[DFT (PBEsol)] WC-type NbN (P-6m2), (11-20) surface, 8.8 Å film: mean nearest-neighbour (NN) spacing = 2.138 angstrom, film thickness t from the outermost nuclear positions = 7.143 angstrom, shortest interatomic distance = 2.039 angstrom
[PBE+D3(BJ)] Hg2GeO4 (Fddd): a-axis lattice constant = 6.667 angstrom, cell length b = 10.81 angstrom, cell parameter along the c axis = 11.68 angstrom, density = 8.488 g/cc, mean nearest-neighbour (NN) spacing = 1.875 angstrom, average layer-to-layer distance = 2.701 angstrom [experiment: a = 6.603, b = 10.596, c = 11.485 Å (diffraction, on the paper's own axes)]
[hybrid DFT (HSE06)] ZrTiP2Cl2 (Pm), free-standing 2D crystal, 1 ML (remark: doubtful): ionisation energy = 6.95 eV
[PBE+D3(BJ)] 4H-NbSe2 (P-6m2), sheet, 3 layers: mean nearest-neighbour (NN) spacing = 2.592 angstrom, thickness between the outermost atoms = 15.72 angstrom, average layer-to-layer distance = 6.170 angstrom
[PBE0@PBE] ordered Hf0.2Zr0.8O2 (I4/m), (101) surface, slab thickness = 8.5 Å: ionisation energy = 7.92 eV
[HSE06@PBE] InAl3O6 (R3): calculated widest gap in the density of states around EF = 5.474 eV, calculated gap between the highest occupied and lowest unoccupied levels = 5.474 eV
[DFT (PBE)] ordered Zr0.25Ti0.75Si (Pm), neutral vacant zirconium site, 32-atom host supercell: average outward breathing displacement of the defect's nearest neighbours = -0.119 angstrom, maximum atomic displacement in the host lattice = 0.167 angstrom
[MACE-MPA-0 (machine-learned potential)] NbRu2Al (Fm-3m), (110) surface, 8.7 Å film: surface energy σ = 2.35 J/m2
[DFT (PBEsol)] ordered Si0.125Ge0.875 (Cmm2), (110) biaxial strain, ε∥ = -1%: a-axis lattice constant = 7.913 angstrom, cell length b = 8.031 angstrom, cell parameter along the c axis = 5.595 angstrom
[DFT (PBEsol)] NiTi2 (Fm-3m), substitutional silver on the nickel site, substituted fraction x = 1/8: DOS near EF (about ±0.4 eV) = 1.620 states/eV per atom, degree of spin polarisation around EF = 1.34 %, maximum spin magnetic moment on a single atom = 0.076 μB
[MS2] HfZr2CN2 (P3m1), substitutional vanadium on the hafnium site, substituted fraction x = 1/4: DOS near EF (about ±0.4 eV) = 0.326 states/eV per atom
[RPBE] wurtzite aluminum arsenide (P63mc), (10-10) surface, slab thickness = 3.4 Å (remark: doubtful: it includes the strain energy of another functional's geometry): surface energy σ = 0.42 J/m2
[DFT (PBEsol)] NaLi3B4O8 (P1): formation energy from the elements = -2.39 eV per atom
[HSE06@PBE] PbCdSSe (R3m), (11-20) surface, slab thickness = 6.0 Å: electron affinity χ = 3.33 eV
[DFT (PBE)] Al5GaAs6 (P31m), (10-10) surface, slab thickness = 12.1 Å: mean nearest-neighbour (NN) spacing = 2.455 angstrom, film thickness t from the outermost nuclear positions = 10.53 angstrom, shortest interatomic distance = 2.418 angstrom
[PBEsol+D3(BJ)] MgZnO2 (Amm2), Ga substituting for Zn (site 3 of 3), 1 in 6: calculated widest gap in the density of states around EF = 1.452 eV, calculated gap between the highest occupied and lowest unoccupied levels = 0.000 eV [experiment: Mg0.5Zn0.5O (alloy): band gap 4.5 eV (film, metastable solid solution)]